First-principles data

[r2SCAN+rVV10] GeS4 in P-4: density = 2.91 g/cm³, energy above competing phases = 125 meV/atom, cohesive energy = 3.39 eV/atom
[r2SCAN] SrMo2SnAs6 in P-1: volume = 23.2 Å³/atom
[r2SCAN] Mn2FeGe in I-4m2: density = 7.63 g/cm³, energy above competing phases = 30 meV/atom, cohesive energy = 3.86 eV/atom, states at Fermi level = 0.44 per eV per atom
[r2SCAN] Mo4C in Pmn21: volume = 13.7 Å³/atom
[HSE06] Si2OF6 in R-3: computed band gap = 9.43 eV
[r2SCAN] Rb2C2 in P-62m: volume = 27.4 Å³/atom
[r2SCAN] GaC3 in R-3m: formation energy = 0.32 eV/atom
[r2SCAN] AlVO3 in R-3: density = 4.51 g/cm³, energy above competing phases = 33 meV/atom, cohesive energy = 6.31 eV/atom
[r2SCAN+rVV10] MgMn2Rh2P4 in P21/m: volume = 14.6 Å³/atom
[r2SCAN+U] NiInO3 in P4/mbm: net magnetic moment = 0.20 μB/atom
[r2SCAN] Ta5Si6 in P4/mbm: formation energy = -0.36 eV/atom
[r2SCAN+U+rVV10] ZnMn2UO6 in R3: shear modulus = 42 GPa, Young's modulus = 116 GPa
[HSE06] Ca6Pd5RhF24 in Fmmm: computed band gap = 2.89 eV
[r2SCAN] CsFeSe2 in C2/c: formation energy = -0.99 eV/atom
[r2SCAN] RbNaCoMnSe3 in P21/c: formation energy = -0.96 eV/atom
[r2SCAN] Mg5VO6 in R-3m: shear modulus = 128 GPa, Young's modulus = 307 GPa
[r2SCAN+DMFT at 600 K] Ti2O3 in Pbcn, double counting: following, bands: r2scan, kelvin: 600: share of one kind of magnetic ion in the states at the poorer edge of the gap by DMFT = 0.00 %
[r2SCAN] TiGe2N4 in P4122: computed least direct gap = 0.62 eV
[r2SCAN] Ni3Rh5 in P-6m2: bulk modulus = 237 GPa
[r2SCAN] Ba3ScInN4 in P21/m: net magnetic moment = 0.00 μB/atom
[G₀W₀@r2SCAN] mullite-type Bi2Ga4O9: computed excess of the least direct gap over the band gap by G0W0, before the exciton = 0.02 eV
[r2SCAN] Mn7Se8 in P-4m2 (remark: the magnetic order is undecided): net magnetic moment = 0.20 μB/atom
[r2SCAN] VCr3Ni3 in Amm2: density = 7.69 g/cm³, energy above competing phases = 118 meV/atom, cohesive energy = 4.17 eV/atom, states at Fermi level = 0.52 per eV per atom
[HSE06] Cs6MgSc4TiS12 in P2/m: formation energy = -1.70 eV/atom
[r2SCAN] NaZnBi6 in R3m: formation energy = -0.08 eV/atom
[r2SCAN] Cr2Ru3Al in P-3m1, (21-32) facet: work function = 4.31 eV
[r2SCAN+rVV10] LiBiSe2 in Fd-3m: net magnetic moment = 0.00 μB/atom
[r2SCAN+U] ZrTi2O5 in P2/c: largest atomic moment = 0.66 μB, magnetisation = 0.00 T, lead of parallel spins over the best other order = -19 meV per magnetic atom
[r2SCAN+rVV10] Sb3S4 in P4/mmm: density = 4.95 g/cm³, energy above competing phases = 286 meV/atom, cohesive energy = 2.97 eV/atom, states at Fermi level = 0.35 per eV per atom
[r2SCAN] Pt2FeGa in I4/mmm: net magnetic moment = 0.87 μB/atom
[r2SCAN+U+rVV10] CoHfSnO6 in P21212: net magnetic moment = 0.00 μB/atom
[r2SCANh] tetragonal perovskite PbTiO3: volume = 13.2 Å³/atom; vs lab value: volume 12.68 Å³/atom (298 K, diffraction)